DFT results

According to DFT (PBEsol), Si3Ge2Sn (P3m1) (+0.5% biaxial strain in the (0001) plane) (remark: without LO-TO splitting) has a highest optical phonon frequency at Γ of 459 cm^-1.
According to SevenNet-l3i5 (machine-learned potential), Ti2InN (P63/mmc) (at 12 GPa) has a volume per atom of 13.6 Å^3/atom.
At the CHGNet 0.3.0 (machine-learned potential) level, Ti$_2$Rh$_3$Co$_3$ (#115) (+1.5% biaxial strain in the (001) plane, other dimensions held) shows a total energy per atom referenced to zero strain of 7.030 meV atom⁻¹ and an average in-plane stress (tensile positive) of 5.540 GPa.
According to DFT (PBE), a sheet of BiInSe$_3$ (+2.4% uniaxial strain in its plane, at right angles to a shortest lattice vector) has a lattice parameter a of 4.048 Å, a unit-cell edge length b of 7.285 Å, a mean NN distance of 2.794 Å, a thickness t measured between outermost atomic centres of 6.774 Å, a minimum first-shell coordination distance d$_{min}$ of Se of 2.731 Å and a distance from Se to its farthest first-shell neighbor of 3.166 Å.
At the vdW-DF-C09 level, BiAs (bismuth arsenide) (#160) shows a computed band-gap energy of 0.00 eV.
According to rigid-ion Morse (force field), ScAlO3 (R32) (+0.75% biaxial strain in the (11-20) plane) has a total energy per atom referenced to zero strain of 1.348 meV atom⁻¹ and an average in-plane stress (tensile positive) of 2.839 GPa.
According to HSE06@PBE, wurtzite cadmium selenide has a computed direct band gap of 1.436 eV. Experimentally, it has a band gap of 1.7 eV (300 K).
According to GFN1-xTB (tight binding), Ge (germanium) (#96) has a lowest zone-centre optic mode frequency (negative when imaginary) of 52.69 cm^-1.
At the DFT (PBEsol) level, Re (rhenium) (#194) (+3% uniaxial strain along [0001]) shows a lowest zone-centre optic mode frequency (negative when imaginary) of 84.74 cm^-1.
At the DFT (PBEsol) level, Ni$_3$O$_4$ spinel shows a formation energy of -0.89 eV/atom.
According to DFT (PBE), Sr$_3$Ti$_2$SnO$_9$ (#123) (+3% biaxial strain in the (001) plane) has a lattice parameter a of 4.126 Å, a unit-cell parameter c of 11.78 Å, a ρ$_{calc}$ of 5.145 g cm⁻³, a mean NN distance of 2.162 Å, a minimum first-shell coordination distance d$_{min}$ of Sn of 2.057 Å and a distance from Sn to its farthest first-shell neighbor of 2.063 Å.
According to DFT (PBE), Ga$_2$BAs$_3$ (#156) has a lattice parameter a of 3.862 Å, a unit-cell parameter c of 9.563 Å, a ρ$_{calc}$ of 5.040 g cm⁻³, a mean NN distance of 2.291 Å, a minimum first-shell coordination distance d$_{min}$ of As of 2.080 Å and a distance from As to its farthest first-shell neighbor of 2.489 Å.
At the DFT-LDA level, SnSi$_2$O$_6$ (#21) shows a distance from O to its farthest first-shell neighbor of 1.605 Å.
According to DFT-LDA, AlB$_3$As$_4$ (#215) (-1.5% biaxial strain in the (001) plane) has a directionally averaged hole effective mass (harmonic mean) of 0.229 m₀.
At the DFT (PBEsol) level, IrPt$_7$Si$_8$ (#6) shows a computed band-gap energy of 0.00 eV.
According to DFT (PBE), SnGe$_2$Si$_2$ (#160) has a volume per atom of 24.7 Å^3/atom.
At the DFT (PBEsol) level, TaTiRu$_2$Rh$_2$Co$_2$ (#47) shows a distance from Ta to its farthest first-shell neighbor of 2.684 Å.
At the r2SCAN meta-GGA level, NaAlSi (P4/nmm) (+2.25% biaxial strain in the (001) plane) (remark: without LO-TO splitting) shows a highest optical phonon frequency at Γ of 395 cm^-1.
At the SevenNet-l3i5 (machine-learned potential) level, MgAg (#166) shows a volume per atom of 19.0 Å^3/atom. Measurements on MgAg (Pm-3m) find a volume of 18.00 Å³/atom (diffraction).
According to Stillinger-Weber (force field), a sheet of MoTe2 (+1.6% uniaxial strain in its plane, at right angles to a shortest lattice vector, other dimensions held) (remark: without LO-TO splitting) has a highest optical phonon frequency at Γ of 331 cm^-1.
According to HSE06@PBE, a sheet of WO$_2$ (tungsten dioxide) has a conduction band minimum below the vacuum level of 4.46 eV.
At the DFT (PBEsol) level, Al$_2$PAs (#160) shows a directionally averaged hole effective mass (harmonic mean) of 0.270 m₀.
According to DFT (PBEsol), Fe2Ru3Ni3 (Pmmm) (+1.2% uniaxial strain along [010]) has a DOS within ~0.2 eV of E$_F$ of 1.103 states/eV per atom, a spin polarization P close to the Fermi level of 2.37 %, a maximum site-projected spin moment of 2.362 μB, a total energy per atom referenced to zero strain of 1.267 meV atom⁻¹ and a uniaxial stress (tension positive) of 2.772 GPa.
According to rigid-ion Morse (force field), GeSiO4 (Cmmm) (-2% uniaxial strain along [001]) has a volume per atom of 8.8 Å^3/atom.